{"compound": "rhombohedral Co1 Ni2 Ru1 Si8", "space_group": "#166", "system": "under uniaxial strain of -3% in the [1-100] direction, other dimensions fixed", "method": "PBEsol", "D(E) averaged from about 0.4 eV below to about 0.4 eV above E_F [states/eV per atom]": 0.257, "strain-induced change in total energy [meV/atom]": 10.53, "uniaxial stress (tension positive) [GPa]": -8.731}
{"compound": "triclinic Al4 Br1 Cl1 I2 Se4", "space_group": "#1", "method": "r²SCAN+D3(BJ)", "remark": "doubtful", "harmonic average of the effective mass of holes over crystal directions [mₑ]": 0.720}
{"compound": "rhombohedral Cr3 Sb2 V3", "space_group": "#155", "method": "SevenNet-l3i5 (machine-learned potential)", "wavenumber of the lowest-lying optical phonon at the Brillouin zone centre (negative if imaginary) [cm-1]": 119.5}
{"compound": "chalcopyrite-type zinc silicon phosphide", "system": "biaxial ε_∥ = -1.6%, (001) plane", "method": "HSE06", "lattice constant a [Å]": 5.317, "lattice parameter c [Å]": 10.62, "ρ [g/cm3]": 3.439, "average nearest-neighbour interatomic distance [Å]": 2.274, "shortest P–X distance (X in the first shell) [Å]": 2.246, "maximum distance from P to its first-shell neighbors [Å]": 2.359, "lab value": "unstrained ZnSiP2 (I-42d): density 3.39 g/cm³ (X-ray); unstrained ZnSiP2 (chalcopyrite, I-42d): a = 5.399, c = 10.435 Å (single crystal, 298 K, mean of two crystals)"}
{"compound": "tetragonal As2 Ba1 Cd1 Cs2", "space_group": "#107", "method": "PBEsol", "electron band mass [mₑ]": 0.15}
{"compound": "trigonal Cd1 N2 Ti1", "space_group": "#156", "system": "lattice fixed to that of ZnTiN2", "method": "r2SCAN", "average nearest-neighbour interatomic distance [Å]": 1.995, "average nearest-neighbor distance at the 4-coordinate Cd site [Å]": 2.130}
{"compound": "trigonal Hf1 S2 Te2 W1", "space_group": "#164", "system": "lattice fixed to that of WMoS2Te2", "method": "HSE06+D3(BJ)", "calculated bandgap [eV]": 0.00}
{"compound": "Te", "space_group": "C2/c", "method": "r²SCAN+D3(BJ)", "V/N [Å3/atom]": 39.1, "lab value": "Te (P3121): volume 34.00 Å³/atom (diffraction)"}
{"compound": "tetragonal Fe1 Ga3 Ir2", "space_group": "#123", "method": "PBEsol", "remark": "without LO-TO splitting", "ω_max(Γ) [cm-1]": 270}
{"compound": "spinel zinc gallate", "system": "+1.6% axial strain in the [001] direction", "method": "RS-DDH", "calculated lowest direct band-gap energy E_dir [eV]": 5.097}
{"compound": "hexagonal plutonium trichloride", "space_group": "#194", "method": "LDA", "largest local spin magnetic moment μ_spin [μ_B]": 4.735}
{"compound": "monoclinic Co1 Ge2 Ir2 Pt1 Si6", "space_group": "#6", "system": "biaxial ε_∥ = -2%, (001) plane", "method": "PBEsol", "D(E) averaged from about 0.4 eV below to about 0.4 eV above E_F [states/eV per atom]": 0.292, "strain-induced change in total energy [meV/atom]": 5.281, "⟨σ_∥⟩ (tension positive) [GPa]": -2.850}